| crystal | space group | system | method | remark | volume [Å³/atom] | experiment |
|---|---|---|---|---|---|---|
| ZrV3Ru4 | P4/mmm | - | r2SCAN meta-GGA | doubtful | 15 | - |
| Al6 As1 P5 | C222 | +1.6% uniaxial strain along [010] | PET-MAD-S 1.6 (machine-learned potential) | - | 21 | - |
| dinickel boride | I4/mcm | at 6 GPa | DFT (PBEsol) | - | 8 | Ni2B (I4/mcm) at ambient pressure: volume 8.82 Å³/atom (diffraction) |
| La1 P1 Pd1 | P63/mmc | - | WC | - | 21 | - |
| Fe1 Ge3 Rh4 | P4/mmm | - | DFT (PBEsol) | - | 14 | - |
| P1 Rh3 Y1 | I4mm | - | DFT (PBEsol) | - | 16 | - |
| Ge2 Pt2 S1 Te1 | P21 | at 10 GPa | HSE06 hybrid DFT | - | 18 | - |
| NaCl-type cadmium selenide | - | -2.4% biaxial strain in the (110) plane | PET-MAD-S 1.6 (machine-learned potential) | - | 22 | unstrained CdSe (P63mc): volume 28.05 Å³/atom (diffraction) |
| CsCl-type MgAg | - | - | DFT (PBEsol) | - | 18 | volume 16.85 Å³/atom (diffraction) |
| TaMo | Fd-3m | - | HSE03 | - | 17 | - |
| Ir1 La1 Pd1 Ti2 | I4mm | - | MACE-MPA-0 (machine-learned potential) | - | 21 | - |
| NaInZrF6 | P312 | - | MS-B86bl | - | 20 | - |